Calculated properties

DD-r2SCANH run on Mg4Zn4S7Se (Pm), S-site Cl (ClS) (site 5 of 7), site fraction 1/14 (remark: doubtful) finished: calculated widest gap near the Fermi level = 1.562 eV, calculated gap between filled and empty levels = 1.248 eV, net spin moment of the cell = 1 μB, largest spin moment on one atom = 0.141 μB
vdW-DF-cx run on Cd4ZnSTe4 (Cm), neutral Te vacancy (VTe) (site 2 of 4), calculated in a cell of 30 atoms finished: calculated widest gap near the Fermi level = 1.143 eV, calculated gap between filled and empty levels = 1.143 eV
TASK run on lanthanum yttrium copper oxide LaYCu2O4 (P-3m1), O-site S (SO) (site 2 of 2), site fraction 1/16 finished: calculated widest gap near the Fermi level = 3.150 eV, calculated gap between filled and empty levels = 3.150 eV
GAM run on 3C-AlN, Al-site Zn (ZnAl), site fraction 1/27 finished: calculated widest gap near the Fermi level = 3.269 eV, calculated gap between filled and empty levels = 0.000 eV [measured: undoped AlN (zincblende, F-43m): band gap 5.34 eV]
HSE run on potassium indium phosphide KInP (C2/m), neutral In vacancy (VIn), calculated in a cell of 36 atoms (remark: doubtful: the moment doesn't fit the electron count, so bands are partly filled on this k-mesh) finished: calculated widest gap near the Fermi level = 0.638 eV, calculated gap between filled and empty levels = 0.000 eV, net spin moment of the cell = 0.501 μB, largest spin moment on one atom = 0.143 μB
DD-r2SCANH run on InAl3As2Sb2 (Cm), In-site Ga (GaIn), site fraction 1/4 finished: calculated widest gap near the Fermi level = 1.298 eV, calculated gap between filled and empty levels = 1.298 eV
r2SCAN+rVV10 run on Ag2ZnSiS4 (Pc), I substituting for S (site 4 of 4), 1 in 16 finished: calculated widest gap near the Fermi level = 1.490 eV, calculated gap between filled and empty levels = 0.301 eV [measured: undoped Ag2ZnSiS4 (Pc): optical gap 3.28 eV]
PBE0 run on lithium scandium lead oxide LiScPb2O6 (R3), Pb-site In (InPb) (site 1 of 2), 12.5% In doping (remark: doubtful: the run may have ended in a false, metastable or unconverged electronic or spin state) finished: calculated widest gap near the Fermi level = 2.034 eV, calculated gap between filled and empty levels = 0.000 eV
evGW@r2SCAN run on tetragonal AgGaS2 finished: calculated widest gap near the Fermi level = 2.239 eV, calculated gap between filled and empty levels = 2.239 eV [measured: band gap 2.6 eV]
BEEF-vdW run on Cd5ZnS4Se2 (Pmm2), neutral S vacancy (VS) (site 2 of 3), calculated in a cell of 24 atoms finished: calculated widest gap near the Fermi level = 1.059 eV, calculated gap between filled and empty levels = 1.059 eV
HSE run on lithium mercury tin telluride Li2HgSnTe4 (I-42m), Sn-site Sb (SbSn), site fraction 1/4 finished: calculated widest gap near the Fermi level = 0.567 eV, calculated gap between filled and empty levels = 0.000 eV
HISS run on MgZn3STe3 (Amm2), neutral S-on-Te antisite (next to 1 Mg and 3 Zn), 32-atom cell finished: calculated widest gap near the Fermi level = 1.741 eV, calculated gap between filled and empty levels = 1.741 eV
DFT-LDA run on InGa4P4As (Imm2), Ga-site Mg (MgGa) (site 3 of 4), site fraction 1/12 finished: calculated widest gap near the Fermi level = 0.761 eV, calculated gap between filled and empty levels = 0.000 eV
sX-LDA run on Ba2CuO2F (R-3m) finished: calculated widest gap near the Fermi level = 3.827 eV, calculated gap between filled and empty levels = 3.827 eV
GW (G₀W₀@r2SCAN) run on SiO2 (P1) finished: calculated widest gap near the Fermi level = 9.089 eV, calculated gap between filled and empty levels = 9.089 eV [measured: SiO2 (phase not stated): band gap 9.0 eV (300 K)]
B1WC run on HfVSi2O7 (C2), neutral He at an interstitial site (He_i), calculated in a cell of 33 atoms finished: calculated widest gap near the Fermi level = 3.121 eV, calculated gap between filled and empty levels = 3.121 eV, net spin moment of the cell = 9 μB, largest spin moment on one atom = 2.655 μB
HSE run on indium gallium aluminum phosphide InGa6AlP8 (P1), neutral P vacancy (VP) (site 6 of 8), calculated in a cell of 32 atoms finished: calculated widest gap near the Fermi level = 0.229 eV, calculated gap between filled and empty levels = 0.000 eV
HSE run on layered perovskite Sr2TiO4, Sr-site Ba (BaSr), site fraction 1/10 finished: calculated widest gap near the Fermi level = 3.507 eV, calculated gap between filled and empty levels = 3.507 eV [measured: undoped Sr2TiO4 (I4/mmm): band gap 3.52 eV (powder, 295 K, diffuse reflectance)]
DD-r2SCANH run on Sn3Br2I4 (P-3m1) finished: calculated widest gap near the Fermi level = 2.693 eV, calculated gap between filled and empty levels = 2.693 eV
r2SCAN+D3(BJ) run on Bi3Sb3Se2Te7 (Cm), Se-site As (AsSe) (next to 1 Bi and 2 Sb), site fraction 1/6 finished: calculated widest gap near the Fermi level = 0.521 eV, calculated gap between filled and empty levels = 0.000 eV
HSE run on Ca2MnSbO6 (C2/m), neutral Mn on the Ca site (MnCa), calculated in a cell of 40 atoms (remark: not the ground state) finished: calculated widest gap near the Fermi level = 2.551 eV, calculated gap between filled and empty levels = 2.551 eV, net spin moment of the cell = 21 μB, largest spin moment on one atom = 4.422 μB
DD-RSH-CAM run on Li4Ca3Si2N6 (C2/m) finished: calculated widest gap near the Fermi level = 4.460 eV, calculated gap between filled and empty levels = 4.460 eV
HSE run on H6Cu3ZnO6Cl2 (P-3m1), neutral Zn-on-Cu antisite, 36-atom cell (remark: doubtful) finished: calculated widest gap near the Fermi level = 3.628 eV
DFT-LDA run on Sn4Ge4SeTe7 (P1), neutral Sn vacancy (site 1 of 4), 32-atom cell finished: calculated widest gap near the Fermi level = 0.571 eV, calculated gap between filled and empty levels = 0.000 eV
HSE run on thortveitite-type Sc2Ge2O7 (C2/m) finished: calculated widest gap near the Fermi level = 6.361 eV, calculated gap between filled and empty levels = 6.361 eV
HSE run on ZnS (P3m1), Ta substituting for Zn (site 2 of 8), 1 in 24 finished: calculated widest gap near the Fermi level = 1.432 eV, calculated gap between filled and empty levels = 0.000 eV, net spin moment of the cell = 3 μB, largest spin moment on one atom = 1.362 μB [measured: undoped ZnS (β, F-43m): band gap 3.54 eV (300 K)]
GGA-PBEsol run on gold indium telluride AuInTe2, neutral Te on the In site (TeIn) in a sheet, calculated in a cell of 32 atoms (remark: doubtful) finished: calculated widest gap near the Fermi level = 0.540 eV
DD-r2SCANH run on InGa2AlAs4 (Pmm2), neutral Al-on-In antisite, 32-atom cell finished: calculated widest gap near the Fermi level = 1.465 eV, calculated gap between filled and empty levels = 1.465 eV
r2SCAN+rVV10 run on chalcopyrite CuGaSe2, Ga-site B (BGa), site fraction 1/10 finished: calculated widest gap near the Fermi level = 0.658 eV, calculated gap between filled and empty levels = 0.658 eV [measured: undoped CuGaSe2 (chalcopyrite, I-42d): band gap 1.67 eV (direct)]
GW (G₀W₀@r2SCAN) run on In5P2As2Sb (Cm), neutral Sb on the In site (SbIn) (next to 3 P and 1 Sb), calculated in a cell of 30 atoms finished: calculated widest gap near the Fermi level = 0.464 eV, calculated gap between filled and empty levels = 0.464 eV
HSE run on Ba2ZrTiO6 (Fm-3m), neutral Ti interstitial, 30-atom cell (remark: doubtful: the moment doesn't fit the electron count, so bands are partly filled on this k-mesh) finished: calculated widest gap near the Fermi level = 2.748 eV, calculated gap between filled and empty levels = 0.000 eV, net spin moment of the cell = 1.25 μB, largest spin moment on one atom = 0.753 μB [measured: undoped Ba2ZrTiO6 (alloy, Pm-3m): band gap 3.3 eV (diffuse reflectance)]
HISS run on sodium silver hafnium sulfide NaAg3HfS4 (P-43m) finished: calculated widest gap near the Fermi level = 2.809 eV, calculated gap between filled and empty levels = 2.809 eV